PW91 run on Nb₃W₃C₅ (space group Cm, monoclinic) finished: density of states within about 0.4 eV of the Fermi energy = 0.420 states/eV per atom
PBE+D3(BJ) run on Zr₂Sn₃Se₁₀ (space group C2/m, monoclinic), (100) in-plane biaxial strain of +3% finished: density of states within about 0.4 eV of the Fermi energy = 0.270 states/eV per atom, strain energy = 11.17 meV per atom, mean in-plane stress (negative in compression) = 2.259 GPa
WC run on MnFe₂PtNi₈ (space group Pmmm, orthorhombic) finished: density of states within about 0.4 eV of the Fermi energy = 0.794 states/eV per atom, spin polarisation of the electronic states near the Fermi level = -35.47 %, largest atomic spin magnetic moment = 3.347 Bohr magnetons
r2SCAN run on CdMn3Te4 (space group P-3m1), spins ferromagnetic finished: density of states within about 0.4 eV of the Fermi energy = 0.358 states/eV per atom, spin polarisation of the electronic states near the Fermi level = 13.44 %, largest atomic spin magnetic moment = 4.345 Bohr magnetons
PBE+D3(BJ) run on Mo3ReS5Se3 (space group P3m1), -0.8% biaxial strain in the (0001) plane (remark: doubtful: the cells may be in different spin or electronic states, so their differences needn't come from the stated change) finished: density of states within about 0.4 eV of the Fermi energy = 0.255 states/eV per atom, strain energy = 2.373 meV per atom
LDA run on VW₂N₃ (space group R32, rhombohedral) finished: density of states within about 0.4 eV of the Fermi energy = 0.483 states/eV per atom
PBEsol run on Ta₂NbN₃ (space group Pmc2₁, orthorhombic) finished: density of states within about 0.4 eV of the Fermi energy = 0.124 states/eV per atom
LDA run on TiSSe (space group P3m1), on the lattice of MoSSe finished: density of states within about 0.4 eV of the Fermi energy = 0.548 states/eV per atom
PBEsol run on Nb₃Al₃C₅ (space group P6₃/mmc, hexagonal) finished: density of states within about 0.4 eV of the Fermi energy = 0.297 states/eV per atom, isotropic shear modulus μ (Hill approximation) = 153.8 GPa, polycrystalline Young's modulus (Hill) = 378.1 GPa, c11 = 438.9 GPa, c12 = 142.6 GPa, c13 = 148.2 GPa
PBEsol run on PtFe (space group R3̄m, rhombohedral), (0001) in-plane biaxial strain of -1% (remark: not the ground state) finished: density of states within about 0.4 eV of the Fermi energy = 1.200 states/eV per atom, largest atomic spin magnetic moment = 2.422 Bohr magnetons, mean in-plane stress (negative in compression) = -5.267 GPa; vs expt.: unstrained PtFe (chemically ordered): ordered moment 2.8 μB (for Fe, neutron diffraction)
PBEsol run on ordered Ta₀.₅Nb₀.₅O₂ (space group P2₁/c, monoclinic), uniaxially strained by +3% along [100] finished: density of states within about 0.4 eV of the Fermi energy = 0.441 states/eV per atom, strain energy = 5.944 meV per atom, uniaxial stress σ (positive in tension) = 5.742 GPa
PBEsol run on SrLa (space group Cmmm, orthorhombic), in the SrEu lattice (remark: doubtful) finished: density of states within about 0.4 eV of the Fermi energy = 1.829 states/eV per atom
LAK run on MoIrSiGe (space group Pmm2, orthorhombic) finished: density of states within about 0.4 eV of the Fermi energy = 0.490 states/eV per atom
r2SCAN run on Mg₂Cu (space group P6₂22, hexagonal), uniaxially strained by +2% along [11̄00] finished: density of states within about 0.4 eV of the Fermi energy = 0.304 states/eV per atom, strain energy = 1.533 meV per atom, uniaxial stress σ (positive in tension) = 1.517 GPa
LDA run on Pt₄CuAl₁₀ (space group I4/mmm, tetragonal), ε = +2.4% along [110], all other strain components zero finished: density of states within about 0.4 eV of the Fermi energy = 0.372 states/eV per atom
PBEsol run on Ti3C2Ge (space group P63/mmc) finished: density of states within about 0.4 eV of the Fermi energy = 0.305 states/eV per atom
LDA run on ordered NiGe₀.₁₂₅Si₀.₈₇₅ (space group Pm, monoclinic), (100) in-plane biaxial strain of +3% finished: density of states within about 0.4 eV of the Fermi energy = 0.338 states/eV per atom
GFN1-xTB (tight binding) run on WTi2SnS8 (space group C2/m), -1% uniaxial strain along [001] finished: density of states within about 0.4 eV of the Fermi energy = 0.595 states/eV per atom, strain energy = 0.554 meV per atom, uniaxial stress σ (positive in tension) = -0.719 GPa
rSCAN run on Au₃PdCu₄Sn₄ (space group Amm2, orthorhombic), uniaxially strained by -2.25% along [100] finished: density of states within about 0.4 eV of the Fermi energy = 0.285 states/eV per atom, uniaxial stress σ (positive in tension) = -3.259 GPa
PBE run on Ta₄AlTe₄Se₄ (space group F4̄3m, cubic) (remark: doubtful) finished: density of states within about 0.4 eV of the Fermi energy = 0.422 states/eV per atom
PBE run on TaVSi₄ (space group P2, monoclinic), (100) in-plane biaxial strain of -1% finished: density of states within about 0.4 eV of the Fermi energy = 0.365 states/eV per atom
PBEsol run on VMo₂N₃ (space group P3̄m1, trigonal) finished: density of states within about 0.4 eV of the Fermi energy = 0.465 states/eV per atom, ΔE relative to the P6̄m2 configuration = -12.14 meV per atom
MS2 run on Co₂FeAl (space group Cmmm, orthorhombic), ordered, space group Cmmm, 50% unlike pairs finished: density of states within about 0.4 eV of the Fermi energy = 0.318 states/eV per atom, spin polarisation of the electronic states near the Fermi level = 39.96 %, largest atomic spin magnetic moment = 2.792 Bohr magnetons; vs expt.: CoFe0.5Al0.5 (Pm-3m): ordered moment 2.68 μB (film, 10 nm, for Fe, 300 K, XMCD sum rules)
optB88-vdW run on VReS4 (space group P-3m1), +1.5% biaxial strain in the (0001) plane, other dimensions held finished: density of states within about 0.4 eV of the Fermi energy = 0.681 states/eV per atom, spin polarisation of the electronic states near the Fermi level = -7.80 %, largest atomic spin magnetic moment = 0.675 Bohr magnetons